formula & space group & case & method & remark & result & measured \\
\hline
TaMoN$_2$(103) slab & Pmmn, no. 59 & - & DFT-r2SCAN & - & E$_{vac}$ − E$_F$ 3.80 eV & - \\
BaPdIn & Pbcm & (210) surface & DFT-r2SCAN & - & surface energy per unit area 0.62 J/m² & - \\
Ta$_3$Cr$_3$N(331) slab & Fd-3m, no. 227 & no spin & DFT-PBEsol & - & surface energy per unit area 3.29 J/m² & - \\
YPt$_2$Zn$_3$ & P6/mmm, no. 191 & neutral zinc vacancy (V$_{\mathrm{Zn}}$) & DFT-r2SCAN & - & vacancy-induced change in total magnetic moment 0.00 Bohr magnetons & - \\
Tl$_2$HfO$_3$ & P2$_1$/m, no. 11 & - & r2SCAN+rVV10 & - & bulk elastic modulus 38 GPa & - \\
Li$_2$AuSb(110) slab & F-43m, no. 216 & - & r2SCAN+rVV10 & - & E$_{vac}$ − E$_F$ 3.52 eV & - \\
Cd5TeSe4 & I-4 & - & r2SCAN+rVV10 & - & ρ$_{calc}$ 5.65 g/cm³; formation energy with respect to competing phases 5 meV atom⁻¹; cohesion energy 2.66 eV atom⁻¹ & - \\
Sc$_6$NiTe$_2$ & P-62m, no. 189 & - & DFT-r2SCAN & the magnetic order is undecided & highest magnetic moment on any atom 0.06 Bohr magnetons; magnetisation μ$_{0M}$ 0.04 T; Fermi-level spin polarization magnitude 19 %; energy advantage of parallel spin alignment over the best alternative arrangement 1 meV per magnetic atom & - \\
CoPt$_3$Si$_8$(100) slab & Pm-3m, no. 221 & no spin & DFT-r2SCAN & - & E$_{vac}$ − E$_F$ 4.87 eV & - \\
silver tetrathioarsenate (Ag$_3$AsS$_4$) & Pmn2$_1$, no. 31 & - & DFT-r2SCAN & - & net magnetic moment μ 0.00 μB/atom & - \\
K2C2O4 & Pbam & - & DFT-r2SCAN & - & ΔE$_f$ -1.68 eV atom⁻¹ & formation enthalpy = -1347 kJ/mol (powder, 298.15 K, solution calorimetry) \\
MgZr$_2$Te$_4$ & P-1, no. 2 & - & DFT-r2SCAN & - & net magnetic moment μ 0.00 μB/atom & - \\
BaIn$_2$ & Imma, no. 74 & no spin & DFT-r2SCAN & - & volume per atom 32.6 Å³ per atom & - \\
Cd$_2$SnSiP$_4$ & I-4, no. 82 & lutetium-for-tin substitution (Lu$_{\mathrm{Sn}}$) & the study of a defect (r2SCAN, against HSE06's band edges) & - & defect formation energy (DFE) with E$_F$ at the center of the band gap, under defect-favoring growth conditions 1.63 eV; E$_{form}$ (lowest-energy defect site, midgap E$_F$, growth conditions favouring the defect) 1.63 eV & - \\
LaMg$_{11}$Ni & C2/m, no. 12 & - & DFT-r2SCAN & - & average energy of a set of vacancies 1.00 eV & - \\
Na$_2$Au(310) slab & I4/mcm, no. 140 & - & DFT-r2SCAN & - & surface energy per unit area 0.44 J/m² & - \\
AgZn$_4$(20-1) slab & P2$_1$/m, no. 11 & - & RPBE & on (20−1), next to Zn & dissociative adsorption barrier of gas-phase CO$_2$ (RPBE) 1.642 eV; transition-state energy E$_{TS}$ for dissociative adsorption of CO$_2$ with the RPBE functional 1.64 eV; RPBE energy of CO$_2$ fragments coadsorbed on neighboring sites 1.49 eV & - \\
SmNiSi$_3$ & I4mm, no. 107 & - & DFT-r2SCAN & - & ΔE$_f$ -0.64 eV atom⁻¹ & - \\
YZr$_3$N$_4$ & C2/m, no. 12 & - & DFT-r2SCAN & - & net magnetic moment μ 0.00 μB/atom & - \\
SrAs2O6 & P-31m & - & DFT-r2SCAN & - & volume per atom 12.5 Å³ per atom & - \\
GdOs$_2$Al$_2$B & P4/mmm, no. 123 & - & DFT-r2SCAN & - & calculated energy gap 0.00 eV & - \\
Ca$_3$NiMnO$_6$ & R-3c, no. 167 & - & DFT-r2SCAN & - & highest magnetic moment on any atom 2.46 Bohr magnetons; magnetisation μ$_{0M}$ 0.00 T; energy advantage of parallel spin alignment over the best alternative arrangement -19 meV per magnetic atom & ordered moment = 2.2 μB (for Mn, neutron powder diffraction) \\
CuAl$_2$S$_4$ & Fd-3m, no. 227 & - & DFT-r2SCAN & - & volume per atom 17.3 Å³ per atom & - \\
LaCu$_5$In(110) slab & Pnnm, no. 58 & - & DFT-r2SCAN & - & surface energy per unit area 1.31 J/m² & - \\